Within BLYP, YCu<sub>2</sub> (space group No. 74) is found to have a mean atomic volume of 19.4 A^3/atom. When it is measured, the volume is 18.07 Å³/atom (diffraction).

Within LAK, titanium silicon carbide MAX phase is found to have an a-axis lattice constant of 3.083 Å and a cell parameter along the c axis of 17.756 Å. In experiments on Ti3SiC2 (P63/mmc), a = 3.067 Å.